Simulation summary

ZnCd2S2Se (P3m1), at 1.5 GPa | DFT-PBEsol | electron band mass: 0.10 m_e
ZnHg3Se2Te2 (R3m), using the Cd3ZnSe2Te2 cell parameters | DFT-PBEsol | computed energy gap: 0.0 eV
SiO2 (Ama2), at 16 GPa | DFT-HSE06 | V/N: 11 Å³/atom; vs expt.: SiO2 (P3221) at ambient pressure: volume = 12.55 Å³/atom (diffraction)
RhIr3Nd2Ge4 (P-4m2), at 5 GPa | OFR2 | DOS near EF (about ±0.2 eV): 0.522 states/eV per atom
1T-PtS2 | rev-vdW-DF2 | Hill-averaged shear modulus GH: 39.60 GPa | modulus of elasticity (Hill average): 94.82 GPa | C11: 209.9 GPa | C12: 62.67 GPa | C13: 29.38 GPa
Ni3B (I-42m) | SOGGA | DOS near EF (about ±0.4 eV): 0.836 states/eV per atom
InPd6Cr (P4/mmm), +1.5% strain applied along the [100] axis | DFT-PBEsol | net magnetization: 0.0 Bohr magnetons per atom
Rh12NbHf3 (Im-3m), at 4 GPa | DFT-r2SCAN | length of lattice vector a: 7.763 Å | ρ_calc: 13.23 g cm⁻³ | average distance from each atom to its closest neighbor: 2.730 Å | smallest first-neighbour distance of rhodium: 2.727 Å | d_max from Rh to its first coordination shell: 2.763 Å | volumetric strain: -1.535 %
VHf2S2Se4 (P3m1), using the Hf2TaS2Se4 cell parameters | MS1 | net magnetization: 0.1 Bohr magnetons per atom
La6CoSn2 (P-62m), -1.5% biaxial strain in the (0001) plane | DFT-r2SCAN | DOS near EF (about ±0.2 eV): 1.226 states/eV per atom | strain energy per atom: 3.070 meV per atom | mean in-plane stress σ∥ (positive = tensile): -1.110 GPa
Pd2YCaAs2 (P-3m1) | vdW-DF3-opt2 (remark: doubtful: it includes the strain energy of another functional's geometry) | ΔHf: -1.1 eV/atom
LaTiFe2Ge2 (P-3m1) | DFT-HSE06 | computed energy gap: 0.0 eV
Al2PtCo3Rh2 (Pmmm) | MACE-MPA-0 (machine-learned potential) (remark: without LO-TO splitting) | maximum zone-center phonon frequency (no LO-TO splitting): 300 cm⁻¹
Sn3Zn3TaZr2Mg3 (P-1), P-1 chemical order, 56% hetero-pairs | DFT-PBEsol | DOS near EF (about ±0.4 eV): 0.450 states/eV per atom | ΔE relative to the P-1 ordered structure (67% unlike pairs): -2.177 meV per atom
InRuSe4 (P21/c) | DFT-r2SCAN | ρ_calc: 6.682 g cm⁻³ | average distance from each atom to its closest neighbor: 2.500 Å | length of lattice vector a: 7.113 Å | b-axis length: 6.206 Å | unit cell dimension c: 6.249 Å | lattice angle β of the conventional cell: 106.6 deg
Al4NiPtRu2 (P4mm) | DFT-PBEsol (remark: without LO-TO splitting) | maximum zone-center phonon frequency (no LO-TO splitting): 382 cm⁻¹
Pd3Co7 (C2/m) | DFT-HSE06 (remark: doubtful: it includes the strain energy of another functional's geometry) | ΔHf: -0.2 eV/atom
Co6IrMo (P4/mmm) | SevenNet-0 (machine-learned potential) (remark: without LO-TO splitting) | maximum zone-center phonon frequency (no LO-TO splitting): 269 cm⁻¹
In3BN2P2 (P3m1) | DFT-r2SCAN | ρ_calc: 5.414 g cm⁻³ | average distance from each atom to its closest neighbor: 2.047 Å | length of lattice vector a: 3.592 Å | unit cell dimension c: 12.22 Å | d_avg (In site to first-shell neighbours): 2.193 Å
AgAuAl2O4 (P-6m2) | DFT-r2SCAN | computed smallest valence-to-conduction band gap at the same k-point: 2.201 eV
C48H20I4 (P-1) | DFT (LDA) | computed smallest valence-to-conduction band gap at the same k-point: 2.130 eV
PbLi4P2 (R-3m) | DFT-PBEsol | DOS near EF (about ±0.2 eV): 0.312 states/eV per atom
Ag4HfSc3 (P4/mmm) | MACE-MPA-0 (machine-learned potential) | ΔHf: -0.2 eV/atom
InAlGa4N6 (Cmmm), -0.8% strain applied along the [001] axis | DFT-r2SCAN (remark: without LO-TO splitting) | maximum zone-center phonon frequency (no LO-TO splitting): 726 cm⁻¹